1. gray antimony (Sb): rev-vdW-DF2 aggregate shear modulus 26.5 GPa, aggregate Young's modulus 64.4 GPa, polycrystalline Poisson's ratio ν 0.216, elastic constant C11 94.1 GPa, elastic constant C12 22.5 GPa, elastic constant C13 22.4 GPa; vs lab value: shear modulus = 20.7 GPa (A7), Young's modulus = 77.9 GPa (298 K), Poisson's ratio = 0.33 (rhombohedral, polycrystal, derived from measured elastic moduli), C11 = 101.3 GPa (single crystal, 295 K), C12 = 34.5 GPa (single crystal, 295 K), C13 = 26.1 GPa (trigonal, single crystal, 298 K, adiabatic)
2. orthorhombic Tl3PS4 (space group Pnma, No. 62), r2SCAN+rVV10 optimized structure: HISS calculated electronic band gap 2.85 eV; vs lab value: band gap = 2.0 eV (from S K emission and absorption edges, error 0.2 eV, X-ray emission and absorption)
3. Ba2ZnV2O8 (space group P21/c): PBE0 V/N 15.3 Å³/atom; vs lab value: volume = 15.12 Å³/atom (diffraction)
4. 2H-SnS2 (space group P-3m1), on the r2SCAN+rVV10 structure: r²SCAN+rVV10 with independent particles and G0W0's gap, at long wavelengths refr. index 2.60, birefringence magnitude 0.119; vs lab value: refractive index = 2.85 (in the basal plane), size of the birefringence = 0.69 (CdI2 type, single crystal, at 690 nm)
5. Tl2BiP2S7 (space group C2/c): r²SCAN+rVV10 V/N 25.4 Å³/atom; vs lab value: volume = 25.30 Å³/atom (175 K, diffraction)
6. orthorhombic Ba3GeS5 (space group Pnma, No. 62): r²SCAN calculated electronic band gap 2.48 eV; vs lab value: band gap = 3.0 eV (orthorhombic, single crystal)
7. α-GaAsO4: r²SCAN+D4 V/N 13.4 Å³/atom; vs lab value: volume = 13.63 Å³/atom (293 K, diffraction)
8. monazite NdPO4: revPBE+D3 unit-cell parameter a 6.430 Å, b lattice parameter 6.995 Å, lattice parameter c 8.175 Å, angle between the a and c axes 126.25 degrees; vs lab value: b = 6.956 Å (powder X-ray diffraction, on the paper's own axes)